Calculated properties

Within GGA-PBEsol, tetragonal Sr2HfPbO6 (space group I4/m) is found to have an average electron effective mass of 0.40 m0. Within GGA-PBE, NbTi2TaSi4 (space group Pmmm) (at 16 GPa) is found to have a DOS within ~0.2 eV of EF of 0.510 states/eV per atom. Within revPBE, B2 CuPd ((001)-plane biaxial strain: +1%) is found to have a volume per atom of 14 Å^3/atom. In the lab, unstrained CuPd (Pm-3m) shows a volume of 13.34 Å³/atom (diffraction). Within SevenNet-0 (machine-learned potential), YCuAs2 (space group P4/nmm) is found to have a ΔHf of -0.8 eV atom⁻¹. FeI2 (space group P-3m1) was studied in rev-vdW-DF2 (remark: doubtful: the average over energy may be far from the value at the Fermi level itself, and can even change the other way), where its DOS within ~0.4 eV of EF equals 1.058 states/eV per atom. CdSnZn2O4 (space group Imm2) (at 5 GPa) was studied in PBEsol+D3, where its volume per atom equals 13 Å^3/atom. LiNbO2 (space group P63/mmc) (at 4.5 GPa) was studied in mBJ, where its mh* (harmonic average over directions) equals 0.765 m0. trigonal PtCuSn2 (space group P-3m1) was studied in PET-OMat-S (machine-learned potential), where its volume per atom equals 20 Å^3/atom. rhombohedral TaNbCN (space group R3m) was studied in LAK, where its calculated band gap equals 0.0 eV. monoclinic SbVBr8 (space group P2) ((010)-plane biaxial strain: -3%) was studied in PBE+D3(BJ), where its volume per atom equals 30 Å^3/atom. Within MACE-MPA-0 (machine-learned potential), tetragonal Mo2CoNi2 (space group I4mm) is found to have a volume per atom of 13 Å^3/atom. Within GGA-PBEsol, orthorhombic Pb2TiSnO6 (space group Amm2) (under +1.2% shear between [010] and [001]) (remark: doubtful: the cells may differ in a second way, such as a distortion that only some of them made, so their differences needn't come from the stated change) is found to have an average nearest-neighbor distance of 2.046 angstrom, a minimum first-shell coordination distance d_min of O of 1.797 angstrom and a longest center-to-vertex distance in the O coordination polyhedron of 2.276 angstrom. Within r²SCAN, a sheet of CuBrCl (remark: without LO-TO splitting) is found to have an ω_max(Γ) of 311 cm⁻¹. Cr2HF (space group P-4m2) (at 3 GPa) was studied in GGA-PBEsol (remark: not the ground state; doubtful), where its volume per atom equals 10 Å^3/atom. C54 TiSi2 was studied in GGA-PBEsol, where its volume per atom equals 14 Å^3/atom. Experimentally, TiSi2 (Fddd) has a volume of 14.14 Å³/atom (diffraction). Within GGA-PBE, CdZn3S4 (space group P3m1) is found to have a calculated band gap of 1.5 eV. Measurements on Cd0.25Zn0.75S (alloy, P63mc) find a band gap of 3.2 eV (film, optical absorption). tetragonal LiFe2ZnAs2 (space group P4mm) was studied in MACE-MPA-0 (machine-learned potential) (remark: without LO-TO splitting), where its ω_max(Γ) equals 387 cm⁻¹. rhombohedral ordered Hf0.5Zr0.5N (space group R-3m) ((0001)-plane biaxial strain: -1.5%) was studied in PET-OMAD-S (machine-learned potential), where its E_strained − E_unstrained equals 6.150 meV atom⁻¹ and its average in-plane normal stress (+ tensile, − compressive) equals -5.711 GPa. Within LDA, rhombohedral CoCdZn4O6 (space group R3) is found to have a net spin moment of 0.3 μ_B/atom. Within PET-MAD-S 1.6 (machine-learned potential), monoclinic TaNbO5 (space group P21/m) ((001)-plane biaxial strain: +0.8%) is found to have an E_strained − E_unstrained of 1.324 meV atom⁻¹ and an average in-plane normal stress (+ tensile, − compressive) of 1.868 GPa. Within WC, tetragonal ordered AlP0.25As0.75 (space group I-42m) is found to have a calculated smallest direct gap of 1.342 eV. Within Stillinger-Weber (force field), CdZnSe2 (space group P-4m2) (+1% biaxial strain in the (001) plane) is found to have an E_strained − E_unstrained of 1.614 meV atom⁻¹ and an average in-plane normal stress (+ tensile, − compressive) of 1.016 GPa. Na5LiS6 (space group Amm2) was studied in GGA-PBE, where its ΔHf equals -0.8 eV atom⁻¹. HgCl (space group I4/mmm) (-2% biaxial strain in the (100) plane) was studied in r²SCAN, where its calculated band gap equals 2.7 eV. When unstrained HgCl (I4/mmm) is measured, the band gap is 3.5 eV.